Compound & Symmetry & System & Theory & Remark & Maximum zone-center phonon frequency (no LO-TO splitting) [1/cm] & observed \\
\hline
Bi2In2PdAg & No. 22 & - & PET-MAD-S 1.6 (machine-learned potential) & without LO-TO splitting & 141 & - \\
GaAuS2 & No. 84 & on the lattice of AuAlS2 & DFT-PBEsol & without LO-TO splitting & 377 & - \\
beta-InSe & No. 194 & -1% uniaxial strain along [11-20] & rVV10 & without LO-TO splitting & 213 & unstrained InSe (P63/mmc): highest zone-centre phonon = 227 cm⁻¹ (micro-Raman at room temperature) \\
TaGe2 & No. 70 & - & DFT-HSE06 & without LO-TO splitting & 282 & - \\
NiSi & No. 59 & +4.5% shear strain between [010] and [100] & PET-MAD-S 1.6 (machine-learned potential) & without LO-TO splitting & 428 & NiSi (Pnma): highest zone-centre phonon = 398 cm⁻¹ (film, Raman scattering at room temperature) \\
PtPdH6 & No. 148 & +0.8% biaxial strain in the (10-10) plane & DFT-r2SCAN & without LO-TO splitting & 2071 & - \\
Sb4O7 & No. 2 & - & MACE-MPA-0+D3(BJ) (machine-learned potential) & without LO-TO splitting & 739 & - \\
RuHf2Zr & No. 99 & - & DFT-PBEsol & without LO-TO splitting & 202 & - \\
ordered Cs1.5Rb0.5Se & No. 115 & - & r2SCAN+D3(BJ) & without LO-TO splitting & 109 & - \\
Zn5MgS4Te2 & No. 156 & - & DFT-r2SCAN & without LO-TO splitting & 343 & - \\
SnSeTe & No. 164 & - & DFT (LDA) & without LO-TO splitting & 185 & - \\
Al3Ba3Ge2SbO14 & No. 150 & - & DFT-PBEsol & without LO-TO splitting & 839 & - \\
PbCsBr3 & No. 63 & - & DFT-PBEsol & without LO-TO splitting & 144 & - \\
AuKCsP & No. 11 & at 2 GPa & DFT-PBEsol & without LO-TO splitting & 327 & - \\
Mg5SSe4 & Immm & - & DFT-r2SCAN & without LO-TO splitting & 320 & - \\
Ta2NbHfN4 & Pmm2 & - & DFT-PBEsol & without LO-TO splitting & 618 & - \\
AgCl & No. 194 & - & WC & without LO-TO splitting & 234 & AgCl (Fm-3m): highest zone-centre phonon = 119 cm⁻¹ (25 K, far-infrared reflection) \\
HfTiCSb & P63mc & - & PET-OMat-S (machine-learned potential) & without LO-TO splitting & 598 & - \\
Rh3Pt3Au2Zn4 & I4/mmm & -0.8% uniaxial strain along [001] & DFT-PBEsol & without LO-TO splitting & 245 & - \\
GaSnCsF6 & No. 1 & -3.6% uniaxial strain along [001] & CAM-B3LYP & doubtful: this method may have relaxed the cell to another structure than the given one; without LO-TO splitting & 578 & - \\
LiLa2CuO2Se2 & P-4m2 & - & DFT-r2SCAN & without LO-TO splitting & 458 & - \\
CrB-type NiB & - & -4.5% uniaxial strain along [010], other dimensions held & MACE-MPA-0 (machine-learned potential) & without LO-TO splitting & 783 & - \\
Sr3BN3 & No. 123 & - & PET-MAD-S 1.6 (machine-learned potential) & without LO-TO splitting & 1654 & - \\
Nb2MoIr & Fm-3m & - & PET-OMAD-S (machine-learned potential) & without LO-TO splitting & 206 & - \\
Ti2WSiC4 & No. 156 & - & DFT-r2SCAN & without LO-TO splitting & 800 & - \\
WY6O12 & No. 148 & -3% biaxial strain in the (11-20) plane & DFT-PBEsol & without LO-TO splitting & 822 & - \\
Pb3CdS3Se & No. 47 & - & DFT-r2SCAN & without LO-TO splitting & 205 & - \\
Ru2YbP2 & No. 139 & - & DFT-r2SCAN & without LO-TO splitting & 402 & - \\
Pt4Zr3Sb4 & No. 121 & - & DFT-PBEsol & without LO-TO splitting & 233 & - \\
BiAuNaCs & No. 40 & - & DFT-PBEsol & without LO-TO splitting & 154 & - \\
ZnCoLa & No. 187 & - & PET-OMat-S (machine-learned potential) & without LO-TO splitting & 210 & - \\
AuAg2 & No. 139 & - & EAM (force field) & without LO-TO splitting & 149 & - \\